In the lab, SiP (Cmc21) shows a band gap of 1.71 eV. We ran DFT-LDA on SiP (P-3m1) and found that its computed smallest valence-to-conduction band gap at the same k-point is 1.705 eV.
We ran r²SCAN50 on TlSbF$_{6}$ (C2/m) and found that its computed smallest valence-to-conduction band gap at the same k-point is 8.337 eV.
We ran HLE17 on AlScN$_{2}$ (C2/m) and found that its computed smallest valence-to-conduction band gap at the same k-point is 2.963 eV.
When Ga$_{2}$Ag$_{2}$GeO$_{6}$ (C2/m) (at 6 GPa) is calculated with r2SCAN meta-GGA, the computed smallest valence-to-conduction band gap at the same k-point is 1.605 eV.
When unstrained Cu2CdSiS4 (orthorhombic, Pmn21) is measured, the band gap is 2.45 eV. We ran DD-r²SCANH on wurtzite-stannite Cu$_{2}$CdSiS$_{4}$ (in the MnCu$_{2}$SiS$_{4}$ lattice) and found that its computed smallest valence-to-conduction band gap at the same k-point is 2.554 eV.
When PbBaS$_{2}$ (Pm) is calculated with WC, the computed smallest valence-to-conduction band gap at the same k-point is 1.123 eV.
We ran DFT (PBEsol) on SrLaAgSe3 (Cmcm) and found that its computed smallest valence-to-conduction band gap at the same k-point is 1.762 eV.
We ran HSE06 hybrid DFT on Al$_{2}$BP$_{3}$ (Imm2) (+1.5% equibiaxial strain in (001)) and found that its computed smallest valence-to-conduction band gap at the same k-point is 1.946 eV.
When BeCd$_{2}$S$_{2}$Te (I-4m2) is calculated with DD-PBE0, the computed smallest valence-to-conduction band gap at the same k-point is 1.790 eV.
When LaY2O4I (P4/mmm) (on the lattice of LaSb2O4I) is calculated with HSE06 hybrid DFT, the computed smallest valence-to-conduction band gap at the same k-point is 3.128 eV.
When Al$_{3}$InP$_{2}$Sb$_{2}$ (Cm) (strained +0.75% in shear between [010] and [001]) is calculated with HSE06 hybrid DFT, the computed smallest valence-to-conduction band gap at the same k-point is 1.323 eV, the elastic strain energy is 0.162 meV atom⁻¹ and the shear component of the stress tensor is 0.268 GPa.
When Hf$_{3}$Sr$_{2}$S$_{8}$ (C2/m) (at 2 GPa) is calculated with DFT (PBEsol), the computed smallest valence-to-conduction band gap at the same k-point is 1.571 eV.
We ran HSE12s+SOC on Sc$_{5}$LuN$_{6}$ (P-3m1) and found that its computed smallest valence-to-conduction band gap at the same k-point is 2.016 eV.
When SrB$_{2}$Te$_{4}$ (Cccm) is calculated with DFT-LDA, the computed smallest valence-to-conduction band gap at the same k-point is 0.365 eV.
When Al$_{2}$GaAs$_{3}$ (I-4m2) (at 2 GPa) is calculated with evGW0@r²SCAN, the computed smallest valence-to-conduction band gap at the same k-point is 2.151 eV.
Experiment gives ZnCdSe2 (alloy, F-43m) a band gap of 2.1 eV (experimental value quoted from Adachi's 2009 compilation). We ran r2SCAN meta-GGA on ZnCdSe$_{2}$ (P6$_{3}$mc) and found that its computed smallest valence-to-conduction band gap at the same k-point is 1.210 eV.
When TaInO$_{4}$ (Cmmm) (strained +3% in shear between [010] and [100]) is calculated with r2SCAN meta-GGA, the computed smallest valence-to-conduction band gap at the same k-point is 3.062 eV.
When PtTiSi (F-43m) ((001) plane strained biaxially by +1%, remaining dimensions unchanged) is calculated with GW (G0W0@r²SCAN), the computed smallest valence-to-conduction band gap at the same k-point is 2.276 eV.
We ran r²SCAN-L on Sn$_{2}$Sb$_{2}$STe$_{4}$ (P-3m1) and found that its computed smallest valence-to-conduction band gap at the same k-point is 0.255 eV.
We ran HSE06 hybrid DFT on AlZnPSe (R3m) and found that its computed smallest valence-to-conduction band gap at the same k-point is 3.138 eV.
Measurements on GaCuTe2 (I-42d) find a band gap of 1.23 eV (chalcopyrite). We ran HSE06 hybrid DFT on chalcopyrite GaCuTe$_{2}$ (I-42d) and found that its computed smallest valence-to-conduction band gap at the same k-point is 1.317 eV.
We ran B1WC on SnSi$_{3}$ (P3m1) (+1.5% equibiaxial strain in (0001)) and found that its computed smallest valence-to-conduction band gap at the same k-point is 0.661 eV.
We ran DD-RSH-CAM on Ba$_{2}$NF (R-3m) (at 2 GPa) and found that its computed smallest valence-to-conduction band gap at the same k-point is 2.509 eV.
We ran HSE06 hybrid DFT on SrO2 (C2/c) and found that its computed smallest valence-to-conduction band gap at the same k-point is 5.420 eV.
We ran evGW0@r²SCAN on Be$_{2}$SbN$_{3}$ (Cmc2$_{1}$) (in the Be$_{2}$PN$_{3}$ lattice) and found that its computed smallest valence-to-conduction band gap at the same k-point is 4.194 eV.
When PdSeO$_{4}$ (C2/c) is calculated with mTASK, the computed smallest valence-to-conduction band gap at the same k-point is 2.243 eV.
We ran DFT-LDA on K$_{3}$CsH$_{4}$ (I4/mmm) and found that its computed smallest valence-to-conduction band gap at the same k-point is 2.198 eV.
We ran DFT (PBEsol) on rhombohedral AlBiO$_{3}$ (R3c) (+0.8% equibiaxial strain in (11-20)) and found that its computed smallest valence-to-conduction band gap at the same k-point is 2.927 eV.
We ran HSE06 hybrid DFT on MoZnSrBaO$_{6}$ (F-43m) and found that its computed smallest valence-to-conduction band gap at the same k-point is 3.787 eV.
When Rb$_{4}$SSe (P4/mmm) (in the K$_{4}$SSe lattice) is calculated with HSE06 hybrid DFT, the computed smallest valence-to-conduction band gap at the same k-point is 3.112 eV.
We ran r2SCAN meta-GGA on SnPb$_{2}$SiAs$_{4}$ (I-4) and found that its computed smallest valence-to-conduction band gap at the same k-point is 0.523 eV.
When Na3Ta2BiO9 (P-3m1) is calculated with SCAN+rVV10, the computed smallest valence-to-conduction band gap at the same k-point is 2.611 eV.